We ran PBEsol on Pd₂Ni₄Mg₃Sb₃ [No. 44] and found that its density of electronic states g(E) within roughly 0.4 eV on either side of the Fermi level is 0.435 states/eV per atom, its Voigt–Reuss–Hill shear modulus is 33.90 GPa, its Hill Young's modulus EH is 92.93 GPa, its Γ-point frequency of the computational cell's topmost phonon branch is 281.8 1/cm, its enthalpy of mixing ΔH_mix from the Fm-3m end members MgPd₂Sb and MgNi₂Sb is 23.54 meV/atom and its ν_VRH is 0.371.
When WV₆O₁₂ [No. 148] (lattice fixed to that of In₆WO₁₂) is calculated with PBEsol (remark: doubtful: this method may have relaxed the cell to another structure than the given one), the density of electronic states g(E) within roughly 0.4 eV on either side of the Fermi level is 0.654 states/eV per atom and the spin polarization P close to the Fermi level is 96.68 %.
We ran LDA on Al₆AgCuTi₄ [No. 12] and found that its density of electronic states g(E) within roughly 0.4 eV on either side of the Fermi level is 0.547 states/eV per atom.
When MoTaN₂ [No. 150] is calculated with HSE06, the density of electronic states g(E) within roughly 0.4 eV on either side of the Fermi level is 0.354 states/eV per atom.
We ran rev-vdW-DF2 on AlGa₂NAs₂ [No. 8] and found that its density of electronic states g(E) within roughly 0.4 eV on either side of the Fermi level is 0.097 states/eV per atom.
When Al₂NbTi [No. 31] is calculated with AM05, the density of electronic states g(E) within roughly 0.4 eV on either side of the Fermi level is 0.678 states/eV per atom.
We ran PBEsol on Sn₂Sc₆SiTe₃ [No. 12] (at 0.5 gigapascals) and found that its density of electronic states g(E) within roughly 0.4 eV on either side of the Fermi level is 0.344 states/eV per atom.
When Nb₂W₄C₃Si₃ [No. 156] is calculated with TM, the density of electronic states g(E) within roughly 0.4 eV on either side of the Fermi level is 0.472 states/eV per atom.
We ran PBEsol on cubic lanthanum ferrite and found that its density of electronic states g(E) within roughly 0.4 eV on either side of the Fermi level is 0.513 states/eV per atom, its spin polarization P close to the Fermi level is -65.01 % and its largest on-site spin moment is 2.377 μ_B. Measurements on LaFeO3 (Pnma) find an ordered moment of 4.6 μB (for Fe).
When Ga₃Al₄P₆Bi [No. 160] is calculated with r2SCAN, the density of electronic states g(E) within roughly 0.4 eV on either side of the Fermi level is 0.087 states/eV per atom.
When Li2CaLa3Co3Cu3 [C2] is calculated with HSE06 (remark: doubtful: this method may have relaxed the cell to another structure than the given one), the density of electronic states g(E) within roughly 0.4 eV on either side of the Fermi level is 0.425 states/eV per atom.
We ran HSE12s on Cu₂SrO₃ [No. 59] (ε = -1.5% along [001], all other strain components zero) and found that its density of electronic states g(E) within roughly 0.4 eV on either side of the Fermi level is 0.239 states/eV per atom, its E_strain is 1.099 meV/atom and its uniaxial stress σ (positive in tension) is -1.786 GPa.
When Cu₃SrS₂O₂ [No. 38] is calculated with r2SCAN, the density of electronic states g(E) within roughly 0.4 eV on either side of the Fermi level is 0.322 states/eV per atom and the Γ-point frequency of the computational cell's topmost phonon branch is 432.4 1/cm.
When Al₃Ni₂V [No. 123] is calculated with rVV10, the density of electronic states g(E) within roughly 0.4 eV on either side of the Fermi level is 0.539 states/eV per atom.
When BaCu2Al [C2/m] is calculated with LDA (remark: doubtful: the k-mesh, or the interpolation on it, may be too coarse), the density of electronic states g(E) within roughly 0.4 eV on either side of the Fermi level is 0.623 states/eV per atom.
When Lu₂Ba₃O₇ [No. 139] (-1% (110) biaxial strain) is calculated with r2SCAN, the density of electronic states g(E) within roughly 0.4 eV on either side of the Fermi level is 0.827 states/eV per atom, the E_strain is 1.936 meV/atom and the ⟨σ∥⟩ (tension positive) is -2.001 GPa.
When La3LuLi4O4 [I4mm] is calculated with PBEsol, the density of electronic states g(E) within roughly 0.4 eV on either side of the Fermi level is 0.515 states/eV per atom.
We ran r2SCAN on Pd₃Zn₆Ir₂Ru [No. 65] and found that its density of electronic states g(E) within roughly 0.4 eV on either side of the Fermi level is 0.524 states/eV per atom and its Γ-point frequency of the computational cell's topmost phonon branch is 236.6 1/cm.
When cubic rhenium trioxide [No. 221] is calculated with MS1, the density of electronic states g(E) within roughly 0.4 eV on either side of the Fermi level is 0.217 states/eV per atom.
We ran PBEsol on ordered CGe₀.₅Si₄.₅ [No. 156] and found that its density of electronic states g(E) within roughly 0.4 eV on either side of the Fermi level is 0.138 states/eV per atom, its Voigt–Reuss–Hill shear modulus is 60.79 GPa, its Hill Young's modulus EH is 152.3 GPa, its second-order elastic constant C11 is 168.7 GPa, its second-order elastic constant C12 is 62.37 GPa and its second-order elastic constant C13 is 50.85 GPa.
When PdTa₂Si₂ [No. 71] is calculated with HISS, the density of electronic states g(E) within roughly 0.4 eV on either side of the Fermi level is 0.209 states/eV per atom.
When Nb₂CrCN₂ [No. 71] (-3% (010) biaxial strain) is calculated with HSE06, the density of electronic states g(E) within roughly 0.4 eV on either side of the Fermi level is 0.286 states/eV per atom, the largest on-site spin moment is 2.460 μ_B, the E_strain is 45.71 meV/atom and the ⟨σ∥⟩ (tension positive) is -26.04 GPa.
When MoTa₄VC₆ [No. 164] is calculated with HISS, the density of electronic states g(E) within roughly 0.4 eV on either side of the Fermi level is 0.311 states/eV per atom.
When Al₃Ga₅N₆As₂ [No. 156] is calculated with r2SCAN, the density of electronic states g(E) within roughly 0.4 eV on either side of the Fermi level is 0.089 states/eV per atom.
We ran LDA on In₃Ga₃As₂Bi₄ [No. 25] (lattice fixed to that of In₃Ga₃As₂Sb₄) and found that its density of electronic states g(E) within roughly 0.4 eV on either side of the Fermi level is 0.119 states/eV per atom.
We ran N12 on NiTaO4 [F222] (on the lattice of FeTaO4) and found that its density of electronic states g(E) within roughly 0.4 eV on either side of the Fermi level is 0.365 states/eV per atom and its largest on-site spin moment is 0.685 μ_B.
When AlPd₂Zr [No. 71] is calculated with PBEsol, the density of electronic states g(E) within roughly 0.4 eV on either side of the Fermi level is 0.582 states/eV per atom and the Γ-point frequency of the computational cell's topmost phonon branch is 281.6 1/cm.
When Al₂Au₃Ca [No. 191] is calculated with LDA (remark: doubtful), the density of electronic states g(E) within roughly 0.4 eV on either side of the Fermi level is 0.416 states/eV per atom.
We ran PBEsol on Ag₂PdLiZr₈ [No. 139] (+4.5% shear deformation between [100] and [001]) and found that its density of electronic states g(E) within roughly 0.4 eV on either side of the Fermi level is 0.755 states/eV per atom, its E_strain is 8.125 meV/atom and its τ is 2.888 GPa.
We ran LDA (VWN) on Ni₃Mn [No. 166] and found that its density of electronic states g(E) within roughly 0.4 eV on either side of the Fermi level is 1.287 states/eV per atom, its spin polarization P close to the Fermi level is 19.59 % and its largest on-site spin moment is 2.981 μ_B. Experiment gives Ni3Mn (Pm-3m) an ordered moment of 3.5 μB (for Mn, roughly).
When Ga₃AgSc₂ [No. 25] is calculated with PBEsol, the density of electronic states g(E) within roughly 0.4 eV on either side of the Fermi level is 0.540 states/eV per atom and the Γ-point frequency of the computational cell's topmost phonon branch is 258.5 1/cm.
When Nb₂MoTaTi₂C₆ [No. 5] (-1.5% (001) biaxial strain, out-of-plane dimension fixed) is calculated with r2SCAN, the density of electronic states g(E) within roughly 0.4 eV on either side of the Fermi level is 0.314 states/eV per atom, the E_strain is 11.53 meV/atom and the ⟨σ∥⟩ (tension positive) is -11.92 GPa.